Computed values

Formula	Symmetry	Case	Functional	Remark	Result	measured
PbSiC2	P3m1	-	GGA-PBE	-	a-axis lattice constant 3.406 angstrom; lattice parameter c 5.702 angstrom; calculated density 7.515 g/cc; mean distance to the closest neighbouring atom 1.988 angstrom; shortest interatomic distance 1.859 angstrom	-
W3Re	Immm	(010) slab, 6.6 Å film	r²SCAN	-	WF 4.91 eV	-
bcc Cr	-	(001) slab, 10.0 Å film	RPBE	doubtful	DOS near E_F (about ±0.2 eV) 1.298 states/eV per atom	-
TiNbO4	P-421m	(100) surface, 7.2 Å film	r²SCAN	doubtful: it includes the strain energy of another functional's geometry	surface energy 0.94 J m-2	-
Sn3GeSi2N8	Pm	-	GGA-PBE	-	a-axis lattice constant 8.124 angstrom; unit-cell parameter b 3.198 angstrom; lattice parameter c 8.365 angstrom	-
CdZnCl4	C2/m	-	PBE+D3(BJ)	doubtful	hole effective mass (harmonic mean over directions) 1.365 mₑ	-
NaYbS2	R-3m	(11-20) slab, 5.8 Å film	r²SCAN	4f levels left out	calculated energy band gap 2.19 eV	bulk NaYbS2 (R-3m): band gap 2.7 eV (optical absorption)
FeO	P42/mmc	(101) slab, 7.3 Å film	GGA-PBEsol	not the ground state	calculated energy band gap 0.00 eV	-
NiAs-type ZrTe	-	(11-20) slab, 5.6 Å film	GGA-PBE	-	mean distance to the closest neighbouring atom 2.847 angstrom; slab thickness d between the centres of the outermost atoms 4.218 angstrom; shortest interatomic distance 2.776 angstrom	-
tetragonal SrTiO3	I4/mcm	(100) surface, 8.2 Å film	GGA-PBE	-	electron affinity (EA) 3.64 eV	SrTiO3 (perovskite, Pm-3m): electron affinity 4.1 eV
FeCo4	C2/m	(100) surface, 7.1 Å film	GGA-PBEsol	-	magnetic moment 1.88 μ_B/atom	-
Tl	-	(0001) film, about 14 Å thick, with Cd for the outermost Tl	GGA-PBE	-	mean distance to the closest neighbouring atom 3.374 angstrom; out-of-plane distance between the outermost atoms 10.88 angstrom; nearest-neighbor distance between a substituted site and the rest of the film 3.336 angstrom	-